Simulation summary

DFT (PBEsol) predicts that a neutral Al vacancy (site 1 of 5) in triclinic Ru-Cu-Al compound Ru₂Cu₃Al₁₀ [P1̄] (30-atom cell) has an average DOS within approximately ±0.4 eV of the Fermi level of 0.437 states/eV per atom. PET-OMat-S (machine-learned potential) gives monoclinic Fe₂Zr₂CSi₂ [C2/m] a heat of formation of -0.74 eV atom⁻¹. DFT (PBEsol) predicts that tetragonal Cr-Fe compound Cr₂Fe₅ [I4/mmm] has a theoretical electronic band gap of 0.00 eV. r²SCAN+D3(BJ) gives orthorhombic ordered Cd₀.₆Zn₀.₄S (100) [Imm2] (4.0 Å film) a CBM depth below vacuum of 3.51 eV. optB88-vdW gives the (001) surface of tetragonal calcium rhodium nitride (Ca₂RhN₂) [I4/mmm] (12.2 Å film) an average DOS within approximately ±0.2 eV of the Fermi level of 0.790 states/eV per atom. DFT (PBEsol) gives tetragonal Si₄C (101) [I4₁/amd] (10.4 Å film) a theoretical electronic band gap of 0.00 eV. When Si0.8C0.2 (alloy, amorphous) is measured, the band gap is 2.0 eV (film, plasma-deposited from SiH4 and C2H4). HSE03 predicts that monoclinic magnesium lutetium titanium oxide (MgLu₂TiO₆) [P2₁/c] has a theoretical electronic band gap of 4.83 eV. rev-vdW-DF2 gives Bi substituting for Se (site 2 of 6) in HfPt3Se6Te2 [P3m1] (1 in 18) (remark: doubtful: it includes the strain energy of another functional's geometry) a substitutional energy of 0.64 eV. hybrid DFT (HSE06) gives the (010) surface of NiCu5Al4 [Cm] (8.1 Å film) (remark: doubtful: it includes the strain energy of another functional's geometry) a specific surface energy of 1.43 J/m2. hybrid DFT (HSE06) gives trigonal Ni-Cu-In compound Ni₂CuIn₂ (101̄0) [P3̄m1] (7.1 Å film) (remark: doubtful) a work function Φ of 4.29 eV. DFT (PBEsol) gives neutral antisite Zn on the Mn sublattice in tetragonal Mn-Au-Zn compound MnAuZn₂ [I4̄m2] (32-atom cell, from the pure elements) a defect formation enthalpy ΔHf of -0.21 eV. HSE12s predicts that orthorhombic Nb-W compound NbW (010) [Amm2] (11.2 Å film) has a theoretical electronic band gap of 0.00 eV. DFT (PBEsol) predicts that Cr substituting for Mo in Zr3MoSi2 [Pmc21] (1 in 4) has a lattice constant a of 3.450 Å, a b-axis lattice constant of 9.024 Å, a unit-cell parameter c of 6.900 Å, an average of the 4 shortest interatomic distances from the doping site of 2.623 Å and a relative change in mean atomic volume of -0.324 %. PBE0 predicts that orthorhombic scandium gallium aluminum phosphide (Sc₃Ga₂Al₃P₈) [Cmm2] has a theoretical widest gap in the density of states around EF of 2.365 eV and a theoretical ε(lowest unoccupied) − ε(highest occupied) of 2.365 eV. DFT (r2SCAN) gives monoclinic Cs₄Pb₄I₃Cl₉ [Pm] an electron effective mass of 0.90 m_0. HISS gives the (010) surface of orthorhombic sodium cadmium arsenide (NaCdAs) [Pnma] (8.9 Å film) a CBM depth below vacuum of 3.40 eV. hybrid DFT (HSE06) gives trigonal Sr-Rh-Ag compound Sr₆Rh₂Ag (112̄0) [P3̄1m] (3.7 Å film) an average DOS within approximately ±0.2 eV of the Fermi level of 0.592 states/eV per atom. PET-MAD-S 1.6 (machine-learned potential) predicts that S substituting for P (site 1 of 4) in Al8P5Sb3 [Amm2] (1 in 20) has a substitutional energy of -0.34 eV. hybrid DFT (HSE06) gives a neutral F vacancy (site 2 of 3) in orthorhombic ordered Rb₀.₈K₀.₂F [Immm] (30-atom cell) a theoretical widest gap in the density of states around EF of 6.043 eV, a theoretical ε(lowest unoccupied) − ε(highest occupied) of 0.719 eV, a total spin magnetic moment of the cell of 1 Bohr magnetons and a largest local magnetic moment (spin contribution) of 0.021 Bohr magnetons. DFT (r2SCAN) predicts that D022 VPt₃ [I4/mmm] has a lattice constant a of 3.862 Å and a unit-cell parameter c of 7.903 Å. As measured, it has a = 3.839, c = 7.796 Å (diffraction). r²SCAN+D3(BJ)-ATM predicts that rhombohedral InGa₂B₂P₅ (112̄0) [R3m] (5.4 Å film) (remark: doubtful: the cells may differ in a second way, such as a distortion that only some of them made, so their differences needn't come from the stated change) has an ionization energy of 4.63 eV. DFT (r2SCAN) gives neutral antisite Nb on the Co sublattice in L21 NbCo₂Al (32-atom cell) an average DOS within approximately ±0.4 eV of the Fermi level of 0.332 states/eV per atom, a total spin magnetic moment of the cell of 12 Bohr magnetons and a largest local magnetic moment (spin contribution) of 1.238 Bohr magnetons. DFT (PBEsol) gives a neutral B vacancy in tetragonal CaPt₂B₂C [I4/mmm] (30-atom cell) an average DOS within approximately ±0.4 eV of the Fermi level of 0.225 states/eV per atom. hybrid DFT (HSE06) gives a (110) film of titanium rhodium arsenide (TiRhAs) (about 8 Å thick (on the ordered crystal's own axes)) a theoretical direct gap Eg,dir of 0.611 eV. DFT (r2SCAN) predicts that tetragonal Ba-Mg-Au compound BaMgAu (101) [P4/nmm] (11.9 Å film) has a mean nearest-neighbour distance of 2.937 Å, a separation of the film's two opposite outermost atomic planes of 10.84 Å and a shortest interatomic distance of 2.647 Å. r²SCAN+rVV10 predicts that a neutral Mg vacancy in rhombohedral magnesium zirconium nitride (MgZr₂N) [R3m] (28-atom cell, from the pure elements) has a defect formation enthalpy ΔHf of 2.42 eV. hybrid DFT (HSE06) gives a Nb atom occupying a Sc lattice site in rhombohedral Sc-Mo-Al compound Sc₂MoAl₃ [R3̄m] (1 in 16) (remark: doubtful: it includes the strain energy of another functional's geometry) a substitutional energy of 0.67 eV. r²SCAN+rVV10 predicts that tetragonal Pd-Au-Cu compound Pd₂AuCu₃ (110) [P4/mmm] (4.3 Å film) has a specific surface energy of 1.75 J/m2. HLE17 gives trigonal platinum tin molybdenum sulfide (PtSnMoS₆) [P312] (remark: doubtful: the gap is so narrow that the bands may be inverted) a hole conductivity effective mass (directional harmonic mean) of 0.831 m_0. DFT (LDA) predicts that orthorhombic lithium oxide (LiO₃) [Imm2] has a theoretical electronic band gap of 0.00 eV. DFT (PBEsol) predicts that tetragonal Ti-Ga compound Ti₂Ga₃ (100) [P4/m] (15.5 Å film) has a specific surface energy of 1.76 J/m2. DFT (PBEsol) predicts that the (10-10) surface of layered LiMoO2 [R-3m] (4.8 Å film) has an average DOS within approximately ±0.2 eV of the Fermi level of 0.280 states/eV per atom.